First-principles data

Crystal & Space group & Case & Method & Volume [Å3/atom] & observed \\
\hline
D022 VAl3 & I4/mmm & - & DFT-r2SCAN & 14.4 & - \\
Mo₃Ru₃P₂ & Pm & - & PET-OMat-S (machine-learned potential) & 14.5 & - \\
CuTlO₂ & P6₃/mmc & at 12 GPa & DFT-PBE & 14.3 & - \\
In₃BP₄ & P-43m & at 1.5 GPa & GFN1-xTB (tight binding) & 22.0 & - \\
MnCoS & F-43m & at 1.5 GPa & PET-OMat-S (machine-learned potential) & 13.4 & - \\
fct CoPt & - & - & MACE-MPA-0 (machine-learned potential) & 13.5 & volume = 13.34 Å³/atom (diffraction) \\
Ta₃Si₃CGe₅ & P3m1 & - & DFT (LDA) & 19.2 & - \\
ThCr₂Si₂ & I4/mmm & +2% biaxial strain parallel to (001) & DFT-PBEsol & 17.1 & - \\